{"formula": "InSnPS", "sg": "P3m1", "xc": "HSE06 hybrid DFT", "computed E_g^dir [eV]": 1.17}
{"formula": "CsInO2", "sg": "R-3m", "xc": "HSE06 hybrid DFT", "computed E_g^dir [eV]": 3.61}
{"formula": "Li3Au2I5", "sg": "C2221", "xc": "HSE06 hybrid DFT", "computed E_g^dir [eV]": 3.50, "computed electronic band gap E_g with SOC included [eV]": 3.18}
{"formula": "monoclinic HfO2", "sg": "P21/c", "experiment": "smallest direct gap = 5.61 eV (monoclinic, powder, 300 K, diffuse reflectance)", "xc": "HSE06 hybrid DFT", "computed E_g^dir [eV]": 5.76}